Crystal & Symmetry & Case & Functional & Remark & Highest optical phonon frequency at Γ [cm^-1] & lab value \\
\hline
HfSeTe & - & 2D sheet, +3% biaxial strain in its plane & PBEsol & without LO-TO splitting & 198 & - \\
Li₂La & P6/mmm & - & PBEsol & without LO-TO splitting & 288 & - \\
Nb₂TaC₃ & P6̄m2 & - & PET-OMat-S (machine-learned potential) & without LO-TO splitting & 621 & - \\
Al₃MgB₈ & Pmmm & +1.2% biaxial strain in the (001) plane & PBEsol & without LO-TO splitting & 955 & - \\
HgS & P6₃mc & +2.25% biaxial strain in the (0001) plane, other dimensions held & Stillinger-Weber (force field) & without LO-TO splitting & 334 & unstrained HgS (cinnabar, P3121): highest zone-centre phonon 347.6 cm⁻¹ (powder, Raman spectroscopy) \\
TiHf2NbSe8 & Cmm2 & - & MACE-MPA-0 (machine-learned potential) & without LO-TO splitting & 213 & - \\
NbMnO₄ & Cmmm & - & MACE-MPA-0 (machine-learned potential) & not the ground state; without LO-TO splitting & 721 & - \\
L10 FeNi & - & +3% uniaxial strain along [001] & EAM (force field) & without LO-TO splitting & 284 & - \\
β-FeSe & P4/nmm & - & rVV10 & not the ground state; doubtful; without LO-TO splitting & 319 & - \\
ordered Mg₀.₅Hg₀.₅F₂ & Cmmm & - & SevenNet-l3i5 (machine-learned potential) & without LO-TO splitting & 467 & - \\
LaInSc2O6 & R32 & - & MACE-MPA-0 (machine-learned potential) & without LO-TO splitting & 640 & - \\
Al₃GaSb₂As₂ & Pm & +2% uniaxial strain along [010], other dimensions held & PBEsol & without LO-TO splitting & 342 & - \\